Calculated properties

We ran DFT (r2SCAN) on InAl2N3 [Cmc21] (+1.5% uniaxial strain along [001]) and found that its a-axis lattice constant is 3.220 Å, its cell parameter along the b axis is 17.12 Å, its c-axis lattice parameter is 5.230 Å, its density is 4.857 g/cm3, its mean nearest-neighbour (NN) spacing is 1.930 Å and its minimum distance from In to its nearest neighbors is 2.117 Å. We ran hybrid DFT (HSE06) on an isolated sheet of GeSe (+1% in-plane uniaxial strain perpendicular to the shortest lattice vector) and found that its valence band maximum below the vacuum level is 4.42 eV. When InSc₂BN₄ [Cm] (biaxial ε∥ = +1.5%, (010) plane) is calculated with DFT-PBEsol (remark: doubtful), the average high-frequency dielectric constant is 8.364 and the static refractive index n(0) averaged over directions is 2.892. When thortveitite-type Mn₂P₂O₇ (biaxial ε∥ = -1%, (100) plane) is calculated with DFT (r2SCAN), the net magnetization is 0.91 μB/atom. We ran DFT-PBE on VSe [R3̄m] and found that its net magnetization is 0.00 μB/atom. We ran DFT (r2SCAN) on cubic perovskite SrSnO₃ (remark: doubtful: it includes the strain energy of another functional's geometry) and found that its E_f is -2.47 eV per atom. When Cu₂InScO₄ [P2/m] is calculated with DFT-PBE, the E_f is -1.71 eV per atom. When Sc₅Al₃N₈ [Pm] (ε_biax = -2.4% in the (001) plane, all other strains zero) is calculated with DFT-PBE (remark: doubtful), the strain energy is 21.87 meV per atom. We ran GW (G0W0@PBE) on Pb₂SnTiO₆ [P4mm] (input structure in space group P4mm) and found that its computed direct band gap is 3.678 eV. When PtPd₂Ni [Pmm2] is calculated with EAM (force field), the G_Hill is 58.44 GPa, the Hill Young's modulus EH is 161.1 GPa, the Poisson's ratio (Hill) is 0.378, the polycrystalline longitudinal elastic wave velocity vl is 4.613 km/s, the transverse wave speed cT in a polycrystalline solid is 2.041 km/s and the ΘD (elastic) is 285.9 K. We ran HSE06@PBE on Hf₃GeO₈ [P4̄m2] and found that its computed bandgap is 2.55 eV. We ran DFT-PBE on CdZrCSe [P3m1] (-1% uniaxial strain along [0001]) and found that its computed bandgap is 0.92 eV. When double perovskite Cs2CuBiCl6 [Fm-3m] (at 8 GPa) is calculated with hybrid DFT (HSE06), the computed direct band gap is 3.253 eV. We ran DFT (r2SCAN) on Hf4WC5 [R-3m] (+0.8% uniaxial strain along [0001]) and found that its computed bandgap is 0.00 eV. We ran DFT-PBE on SnF2 [P41212] (started as P212121) and found that its density is 4.470 g/cm3, its mean nearest-neighbour (NN) spacing is 2.136 Å, its a-axis lattice constant is 5.246 Å, its c-axis lattice parameter is 8.460 Å and its shortest Sn nearest-neighbor distance is 2.136 Å. In the lab, SnF2 (monoclinic, C2/c) shows a density of 4.78 g/cm³ (292 K). When Cu₂TlSe₂ [I4/mmm] (biaxial ε∥ = -1.2%, (100) plane) is calculated with PET-MAD-S 1.6 (machine-learned potential), the strain energy is 1.311 meV per atom and the average in-plane stress (σxx + σyy)/2 (tensile > 0) is -0.833 GPa. We ran PET-MAD-S 1.6 (machine-learned potential) on PtPdS₄ [P2₁/c] (remark: doubtful: it includes the strain energy of another functional's geometry) and found that its E_f is -0.38 eV per atom. When zinc-blende AlSb (biaxial ε∥ = +1%, (001) plane) is calculated with DFT (r2SCAN), the density is 4.136 g/cm3, the mean nearest-neighbour (NN) spacing is 2.687 Å, the minimum distance from Sb to its nearest neighbors is 2.687 Å, the maximum first-shell bond length around antimony is 2.687 Å and the strain along the (001) plane normal is -0.953 %. In the lab, unstrained AlSb (cubic, F-43m) shows a density of 4.26 g/cm³ (298 K). We ran MACE-MPA-0 (machine-learned potential) on LaIr₃ [R3̄m] (+3% [11̄00] uniaxial strain) and found that its volume is 19.1 A^3/atom. We ran DFT (r2SCAN) on rock-salt InSb [Fm3̄m] (biaxial ε∥ = +0.5%, (001) plane) and found that its volume is 28.4 A^3/atom. Experimentally, unstrained InSb (F-43m) has a volume of 33.85 Å³/atom (diffraction). When Hg3S2Se [P3m1] is calculated with PET-OMAD-S (machine-learned potential), the volume is 26.5 A^3/atom. When La₃Pt₃As₄ [I4̄3d] is calculated with DFT-PBEsol, the average DOS within approximately ±0.4 eV of the Fermi level is 0.786 states/eV per atom. We ran WC on rock-salt PbSe [Fm-3m] (-3% uniaxial strain along [111]) and found that its strain energy is 3.398 meV per atom and its σ_uniaxial (tensile > 0) is -1.246 GPa. We ran rev-vdW-DF2 on PbGe₂C [P3m1] and found that its computed bandgap is 0.00 eV. We ran DFT-PBEsol on wurtzite ZnS [P6₃mc] (+2.25% [0001] uniaxial strain) and found that its volume is 19.5 A^3/atom. As measured, unstrained ZnS (P63mc) has a volume of 19.81 Å³/atom (diffraction). When SnGeO₂ [P4/nmm] is calculated with LAK, the orientationally averaged effective hole mass (harmonic average) is 3.525 m_e. We ran PET-OMat-S (machine-learned potential) on BaTiTe₂H₂ [Pmm2] and found that its volume is 20.5 A^3/atom. We ran CHGNet 0.3.0 (machine-learned potential) on La₂FeAlO₆ [R3̄] (biaxial ε∥ = +1.5%, (0001) plane) (remark: not the ground state) and found that its volume is 12.0 A^3/atom. When Sn₅STe₄ [I4/mmm] (-1.5% [001] uniaxial strain) is calculated with PET-OMAD-S (machine-learned potential), the strain energy is 2.749 meV per atom and the σ_uniaxial (tensile > 0) is -2.040 GPa. When SiGe [P6₃/mmc] is calculated with DFT-PBEsol, the bulk modulus B0 is 81 GPa. We ran HSE06@PBE on PbZnSSe [P3m1] (same cell size and shape as PbCdSSe) (remark: doubtful: the gap is so narrow that the bands may be crossed or inverted) and found that its computed bandgap is 0.10 eV. We ran DFT-PBEsol on VSnS₄ [Cmmm] (at a pressure of 2 GPa) and found that its a-axis lattice constant is 7.968 Å, its cell parameter along the b axis is 8.002 Å, its c-axis lattice parameter is 3.719 Å, its density is 4.172 g/cm3, its mean nearest-neighbour (NN) spacing is 2.361 Å and its minimum distance from S to its nearest neighbors is 2.324 Å.